Calculated properties

- Bi5SbS9 (Cm): LDA calculated VBM–CBM gap 0.52 eV
- MgCd3AsSe2I (P1): PBEsol calculated VBM–CBM gap 0.87 eV
- Sr2Zn3O5 (Immm), (010) surface, 6.3 Å thick: HSE12s calculated VBM–CBM gap 2.88 eV
- NiGaO3, (001) film, ~9 Å thick ({0001} of the parent hexagonal lattice), outermost Ga replaced by Sc: HSE06 calculated VBM–CBM gap 1.98 eV
- Y3C2, (11-20) film, t ≈ 7 Å, outermost Y atoms replaced with Lu: rev-vdW-DF2 calculated VBM–CBM gap 0.00 eV
- Fe3Pt2Ni (P4/mmm), (110) surface, 7.5 Å thick: HISS calculated VBM–CBM gap 0.00 eV
- YInSe3 (R3m): HISS calculated VBM–CBM gap 1.89 eV
- MnCo2Zn (Fm-3m): HSE06 calculated VBM–CBM gap 0.00 eV
- GaAl4P2Sb2As (C2): PBEsol calculated VBM–CBM gap 0.69 eV
- NiAuSn4 (P2_1/c), (001) surface, 13.2 Å thick: PBEsol calculated VBM–CBM gap 0.00 eV
- zircon-type ScVO4: HSE06 calculated VBM–CBM gap 4.24 eV [experiment: optical gap 3.49 eV (77 K, lowest band of the luminescence excitation spectrum)]
- AlP (P4_2/mnm): HSE06 calculated VBM–CBM gap 2.52 eV [experiment: AlP (F-43m): band gap 2.5 eV (300 K)]
- KMoPO5Cl (P4/nmm), (100) surface, 9.7 Å film: PBEsol calculated VBM–CBM gap 0.39 eV
- CrIr3Ru2 (Amm2): r2SCAN calculated VBM–CBM gap 0.00 eV
- Cs2HfCl4Br2 (C2/m), (010) surface, 14.7 Å thick: r2SCAN calculated VBM–CBM gap 3.98 eV
- PrAlH6 (R-3m), (11-20) surface, 15.7 Å thick: HSE06 calculated VBM–CBM gap 3.05 eV